Simulation summary

GGA-PBEsol gives AlIn2N3 (I-4m2) a volume of 13.6 Å³ per atom.

PET-MAD-S 1.6 (machine-learned potential) gives magnesite (MgCO3) (+1.6% biaxial strain in the (10-10) plane) a volume of 9.5 Å³ per atom. When unstrained MgCO3 (R-3c) is measured, the volume is 9.31 Å³/atom (297 K, diffraction).

GFN1-xTB (tight binding) gives alpha-Ti (P63/mmc) (-0.8% biaxial strain in the (0001) plane) a volume of 18.1 Å³ per atom. In experiments on unstrained Ti (P63/mmc), the volume is 17.64 Å³/atom (diffraction).

PET-OMAD-S (machine-learned potential) predicts that B2 AlNi (at 2.5 GPa) has a volume of 11.6 Å³ per atom. Experiment gives AlNi (Pm-3m) at ambient pressure a volume of 11.96 Å³/atom (diffraction).

GFN1-xTB (tight binding) gives wurtzite GeC (P63mc) (at 1.5 GPa) a volume of 12.3 Å³ per atom.

GFN1-xTB (tight binding) gives BN (P-6m2) (started as WC type) a volume of 6.1 Å³ per atom. Experiment gives BN (F-43m) a volume of 5.91 Å³/atom (diffraction).

PBEsol+D3(BJ) gives cubic ZnTe (-1.5% biaxial strain in the (110) plane) a volume of 26.3 Å³ per atom. When unstrained ZnTe (F-43m) is measured, the volume is 28.22 Å³/atom (diffraction).

GGA-PBE predicts that Be (P63/mmc) has a volume of 7.9 Å³ per atom. When it is measured, the volume is 8.11 Å³/atom (diffraction).

SevenNet-l3i5 (machine-learned potential) gives NbWC (R3m) a volume of 13.6 Å³ per atom.

MS2 predicts that ordered Sn0.5Ge0.25Si0.25 (P-4m2) has a volume of 27.7 Å³ per atom.

PET-OMAD-S (machine-learned potential) gives AlNaSi (P4/nmm) a volume of 20.5 Å³ per atom. Measurements on AlNaSi (P4/nmm) find a volume of 21.03 Å³/atom (diffraction).

GGA-PBEsol gives LiCa (Pm-3m) a volume of 30.6 Å³ per atom.

BLYP gives ZnAg2Ge (F-43m) a volume of 19.1 Å³ per atom.

PET-OMAD-S (machine-learned potential) predicts that Pb3SnTe4 (Pm-3m) has a volume of 32.9 Å³ per atom.

GGA-PBEsol predicts that C15 Zn2Zr (Fd-3m) has a volume of 16.1 Å³ per atom. Experiment gives Zn2Zr (Fd-3m) a volume of 16.86 Å³/atom (diffraction).

PET-OMAD-S (machine-learned potential) gives ordered PbTe0.75Se0.25 (Pm-3m) a volume of 32.3 Å³ per atom.

GGA-PBEsol predicts that Mo3Nb (P4/mmm) has a volume of 15.8 Å³ per atom.

r²SCAN predicts that rock-salt SrS (Fm-3m) (at 2 GPa) has a volume of 26.7 Å³ per atom. In the lab, SrS (Fm-3m) at ambient pressure shows a volume of 27.14 Å³/atom (diffraction).

GGA-PBE gives ordered SnSb0.25As0.75 (Pm-3m) a volume of 25.8 Å³ per atom.

PET-OMat-S (machine-learned potential) predicts that PtS (P42/mmc) has a volume of 19.0 Å³ per atom. Measurements on PtS (P42/mmc) find a volume of 18.36 Å³/atom (diffraction).

MEAM (force field) gives bcc Mo a volume of 15.6 Å³ per atom. Experimentally, it has a volume of 15.58 Å³/atom (diffraction).

GGA-PBEsol gives LiSnP (P4/nmm) a volume of 21.4 Å³ per atom.

GGA-PBEsol gives CaMgO2 (R-3m) a volume of 11.4 Å³ per atom.

rSCAN predicts that AlB2-type TaB2 (P6/mmm) has a volume of 9.1 Å³ per atom. Experimentally, it has a volume of 8.90 Å³/atom (diffraction).

GFN1-xTB (tight binding) gives zinc-blende AlAs (F-43m) a volume of 21.7 Å³ per atom. When it is measured, the volume is 22.67 Å³/atom (diffraction).

GGA-PBE predicts that ordered Sc0.5Al0.5N (P-4m2) has a volume of 12.6 Å³ per atom.

GGA-PBEsol predicts that fcc La (Fm-3m) has a volume of 33.8 Å³ per atom. Experimentally, it has a volume of 37.13 Å³/atom (diffraction).

GGA-PBEsol predicts that Ga2PdLi (Fm-3m) has a volume of 14.1 Å³ per atom. Experiment gives it a volume of 13.87 Å³/atom (diffraction).

PET-OMAD-S (machine-learned potential) gives ordered Ta0.5Nb0.5B (P4/mmm) a volume of 12.0 Å³ per atom.

DFT-LDA predicts that CdTi2 (I4/mmm) has a volume of 16.9 Å³ per atom. In the lab, CdTi2 (I4/mmm) shows a volume of 18.36 Å³/atom (diffraction).

GGA-PBE predicts that cubic Li2S (at 15 GPa) has a volume of 12.3 Å³ per atom. Experimentally, Li2S (Fm-3m) at ambient pressure has a volume of 15.62 Å³/atom (diffraction).

GGA-PBEsol gives wurtzite ZnO (-0.5% biaxial strain in the (0001) plane) a volume of 11.7 Å³ per atom. Experiment gives unstrained ZnO (P63mc) a volume of 11.90 Å³/atom (298 K, diffraction).